Calculated properties

Mg2ZnO3 [P-3m1], under +1.2% of biaxial strain in the (0001) plane ({111} on the underlying cubic axes) by PBE0@PBE -> calculated max. energy gap near E_F 5.880 eV, calculated ε(lowest unoccupied) − ε(highest occupied) 5.880 eV
Hg4TeS3 [P-43m], neutral Te vacancy, 32-atom cell by PBEsol -> calculated max. energy gap near E_F 0.395 eV, calculated ε(lowest unoccupied) − ε(highest occupied) 0.395 eV
rhombohedral LaYAl2O6 [R32, No. 155], neutral Va_{O} center (6-fold site), 40-atom simulation cell by PBE -> calculated max. energy gap near E_F 2.326 eV, calculated ε(lowest unoccupied) − ε(highest occupied) 1.752 eV
trigonal ordered ZnS0.5Se0.5 [P3m1, No. 156], Al_{Zn} center (next to 1 S and 3 Se), 1-in-18 replacement by BLYP -> calculated max. energy gap near E_F 1.817 eV, calculated ε(lowest unoccupied) − ε(highest occupied) 0.000 eV
trigonal ordered Mg0.25Zn0.75O [P3m1, No. 156], neutral Mg_{Zn} center (site 1 of 6), 48-atom simulation cell by PBEsol -> calculated max. energy gap near E_F 1.108 eV, calculated ε(lowest unoccupied) − ε(highest occupied) 1.108 eV [measured: Mg0.25Zn0.75O (alloy, P63mc): band gap = 3.83 eV (film, optical absorption)]
monoclinic NaV3O8 [P2_1/m, No. 11] by LDA -> calculated max. energy gap near E_F 1.542 eV, calculated ε(lowest unoccupied) − ε(highest occupied) 1.542 eV
Zr3GeO8 [I-42m], neutral O vacancy (3-fold site), 24-atom cell by HSE06 -> calculated max. energy gap near E_F 3.137 eV, calculated ε(lowest unoccupied) − ε(highest occupied) 1.667 eV
Sn3GeO8 [Immm], Ga substituting for Sn (site 2 of 2), 1 in 6 by mBJ -> calculated max. energy gap near E_F 1.954 eV, calculated ε(lowest unoccupied) − ε(highest occupied) 0.000 eV
chalcostibite CuSbS2 by r2SCAN -> calculated max. energy gap near E_F 0.955 eV, calculated ε(lowest unoccupied) − ε(highest occupied) 0.955 eV [measured: band gap = 1.5 eV (approximate)]
GaAlO3 [R32], neutral O vacancy (site 2 of 2), 40-atom cell by HSE06@PBE -> calculated max. energy gap near E_F 3.526 eV, calculated ε(lowest unoccupied) − ε(highest occupied) 3.526 eV [measured: GaAlO3 (alloy, R-3c): band gap = 6.45 eV (film, XPS energy-loss onset)]
clinocervantite (SbO2), Te_{Sb} center (4-fold site), 1-in-12 replacement by r2SCAN+D3(BJ)-ATM -> calculated max. energy gap near E_F 2.495 eV, calculated ε(lowest unoccupied) − ε(highest occupied) 0.000 eV [measured: undoped SbO2 (phase not stated): optical gap = 2.95 eV (UV spectroscopy)]
monoclinic MgGeO3 [C2/m, No. 12] by HSE06@PBE -> calculated max. energy gap near E_F 4.440 eV, calculated ε(lowest unoccupied) − ε(highest occupied) 4.440 eV [measured: MgGeO3 (Pbca): optical gap = 5.68 eV (polycrystal, 295 K, diffuse reflectance)]
rhombohedral InGaO3 [R-3, No. 148], neutral O_{i} center, 40-atom simulation cell by HSE06@PBE -> calculated max. energy gap near E_F 3.014 eV, calculated ε(lowest unoccupied) − ε(highest occupied) 3.014 eV [measured: undoped InGaO3 (β-Ga2O3 type, C2/m): band gap = 3.3 eV (approximate)]
beta-Ge3N4 [P6_3/m, No. 176] by PBEsol -> calculated max. energy gap near E_F 1.867 eV, calculated ε(lowest unoccupied) − ε(highest occupied) 1.867 eV
YAl3In2N6 [P3m1], O substituting for N (site 1 of 6), 1 in 24 by PBEsol -> calculated max. energy gap near E_F 0.943 eV, calculated ε(lowest unoccupied) − ε(highest occupied) 0.000 eV
cubic ordered Sn0.25Si0.75C [P-43m, No. 215], Bi_{Sn} center, 1-in-8 replacement by r2SCAN -> calculated max. energy gap near E_F 2.078 eV, calculated ε(lowest unoccupied) − ε(highest occupied) 0.000 eV